At the r2SCAN level, Ni2AuGa (No. 123) (-2.4% biaxial strain parallel to (001)) shows an ε⊥ (normal to the (001) plane) of 3.079 %.

According to PBEsol, Fe2CoPt2Ni (No. 99) has a density of electronic states g(E) within roughly 0.2 eV on either side of the Fermi level of 1.008 states/eV per atom, a spin polarization near the Fermi level of -64.06 %, a shear modulus (VRH average) of 110.3 GPa, a VRH-averaged elastic modulus E of 285.5 GPa, a second-order elastic constant C11 of 441.6 GPa and a second-order elastic constant C12 of 94.05 GPa.

At the HSE06 level, IrGa2 (No. 189) shows a density of electronic states g(E) within roughly 0.2 eV on either side of the Fermi level of 0.193 states/eV per atom.

According to PET-OMAD-S (machine-learned potential), NaTlAu2Te2 (No. 164) has a min. optical phonon freq. at Γ (imag. as negative) of 10.96 cm⁻¹.

According to PET-OMAD-S (machine-learned potential), Cu2ZnSnSe2Te2 (No. 42) has a mean atomic volume of 25.3 Å3/atom.

At the PBEsol level, Li2HgBr2I2 (No. 1) shows a formation energy from the elements of -1.09 eV atom⁻¹.

At the bond-order (force field) level, ZnTe (F-43m) (+6.75% shear strain between [001] and [110]) shows an E_strain of 10.06 meV per atom and a σ_shear of 1.704 GPa.

At the r2SCAN level, CdSc2O (No. 160) (at the lattice parameters of MgSc2O) shows a ρab (phonon-limited, 300 K) of 45.24 uOhm cm, a ρc (phonon-limited, 300 K) of 199.7 uOhm cm, an e-ph coupling constant of 0.614 and a conduction-electron mean free path at 300 K of 3.602 nm.

At the PBEsol level, Pd3PtNi4Ge2Si2 (No. 107) shows a density of electronic states g(E) within roughly 0.4 eV on either side of the Fermi level of 0.204 states/eV per atom, a shear modulus (VRH average) of 68.15 GPa, a VRH-averaged elastic modulus E of 183.9 GPa, a highest zone-center phonon frequency of the computed cell of 430.0 cm⁻¹, a Pt2Ni2GeSi–Pd2Ni2GeSi mixing energy (P4mm endmembers as reference) of -1.634 meV per atom and a Poisson's ratio (Hill) of 0.349.

According to r2SCAN, Ag2Ga2SSe3 (C2) (+0.8% biaxial strain in the (001) plane) (remark: without LO-TO splitting) has a highest Γ-point phonon frequency of 333 cm⁻¹.

According to PBEsol, YCuSn (No. 186) (remark: without LO-TO splitting) has a highest Γ-point phonon frequency of 196 cm⁻¹.

According to SCAN, Ga2NAs (P3m1) has a mean atomic volume of 16.7 Å3/atom.

According to rSCAN, Hf2TaSi6 (No. 21) has a mean atomic volume of 15.5 Å3/atom.

According to N12-SX, TlInSeCl6 (No. 82) (at the lattice parameters of TlInSeBr6) has a calculated E_gap of 3.54 eV.

According to PET-MAD-S 1.6 (machine-learned potential), In5N2P2As (R3m) (remark: without LO-TO splitting) has a highest Γ-point phonon frequency of 540 cm⁻¹.

At the BEEF-vdW level, HfZrTiTeSe5 (No. 1) shows a formation energy from the elements of -1.16 eV atom⁻¹.

According to HLE16, Sr2Ge (No. 225) has a calculated E_gap of 1.06 eV.

At the r2SCAN level, Hf2Ga (No. 140) shows a mean atomic volume of 19.6 Å3/atom. When Hf2Ga (I4/mcm) is measured, the volume is 19.74 Å³/atom (diffraction).

According to PBEsol, LuZr3Al8 (No. 156) has a min. optical phonon freq. at Γ (imag. as negative) of 109.9 cm⁻¹, a ρab (phonon-limited, 300 K) of 32.68 uOhm cm, a ρc (phonon-limited, 300 K) of 36.31 uOhm cm, an e-ph coupling constant of 0.166 and a conduction-electron mean free path at 300 K of 8.553 nm.

According to LDA, TaMo3CN3 (P3m1) (remark: doubtful: it includes the strain energy of another functional's geometry) has a formation energy from the elements of -0.59 eV atom⁻¹.

At the PET-OMat-S (machine-learned potential) level, Ga2AlPAs2 (No. 119) shows a mean atomic volume of 22.7 Å3/atom.

According to HSE06+D3, Al4SeS3Cl4 (P3m1) has a highest zone-center phonon frequency of the computed cell of 586.1 cm⁻¹ and an AlSCl–AlSeCl mixing energy (P3m1 endmembers as reference) of 1.920 meV per atom.

According to LDA, GeSb (No. 225) has a mean atomic volume of 23.2 Å3/atom.

According to r2SCAN, TaSe4 (No. 124) has an incompressibility of 58 GPa.